Simulation summary

1. platinum silicide (PtSi) (C2/m): PET-OMAD-S (machine-learned potential) Voigt–Reuss–Hill shear modulus 44.92 GPa, polycrystalline Young's modulus (Hill) 123.7 GPa, ν (Hill average) 0.377, longitudinal wave speed cL in a polycrystal 4.378 km/s, speed of sound (shear waves, polycrystal) 1.947 km/s, Debye characteristic temperature from elastic data 261.6 K
2. stannite-type HgCu2GeS4, under biaxial strain of -1% in the (100) plane: DFT-PBEsol strain energy Es 1.039 meV/atom, mean in-plane stress (negative in compression) -0.792 GPa
3. Cu3Pt5 (Cmmm): r²SCAN+rVV10 ΔHf -0.13 eV per atom
4. chalcopyrite copper gallium telluride, +1.5% strain applied along the [100] axis: GLLB-SC calculated smallest direct gap 0.904 eV [measured: unstrained CuGaTe2 (chalcopyrite, I-42d): band gap 1.24 eV]
5. SnAlAgTe4 (I-4): MACE-MPA-0 (machine-learned potential) (remark: without LO-TO splitting) top zone-centre optical mode 281 cm⁻¹
6. spinel nickel cobalt sulfide, under biaxial strain of -3% in the (001) plane: DFT-r2SCAN density of states N(E) averaged over approximately EF ± 0.4 eV 0.506 states/eV per atom, mean in-plane stress (negative in compression) -7.770 GPa
7. Rb2LiGaF6 (Fm-3m), on the lattice of K2LiGaF6: DD-r²SCANH calculated band gap 12.64 eV
8. BiHgBaNa (F-43m), under biaxial strain of +1.5% in the (111) plane: DFT-PBEsol (remark: doubtful) reciprocal of the direction-averaged inverse hole effective mass 0.183 mₑ
9. Al3Co4Si (P4/mmm): DFT-r2SCAN ΔHf -0.54 eV per atom
10. InY4S3 (I4/mmm): DFT-HSE06 ΔHf -1.75 eV per atom
11. anti-CdI2-type tantalum hemicarbide, under biaxial strain of +3% in the (11-20) plane: DFT-PBEsol volume 14.2 Å3/atom [measured: unstrained Ta2C (P-3m1): volume 13.77 Å³/atom (293 K, diffraction)]
12. Y4BSeS2 (Imma), Imma chemical order, 46% hetero-pairs: HISS density of states N(E) averaged over approximately EF ± 0.4 eV 0.221 states/eV per atom
13. Ge3S2Te4 (P3m1), under biaxial strain of -1% in the (0001) plane: r²SCAN+rVV10 strain component in the direction normal to (0001) 0.740 %
14. PdCs2F3Br (Amm2): DFT-HSE06 unit cell dimension a 4.169 Å, b-axis lattice constant 10.71 Å, c-axis length 8.584 Å, crystallographic density Dx 4.411 g/cm3, average nearest-neighbor distance 2.349 Å
15. Al4Ga3P6As (R3m), under biaxial strain of +2.4% in the (0001) plane: DFT-r2SCAN volume 21.5 Å3/atom
16. HgLi2SiSe3Te (P1), P1 chemical order, 67% hetero-pairs: DFT-r2SCAN volume 26.1 Å3/atom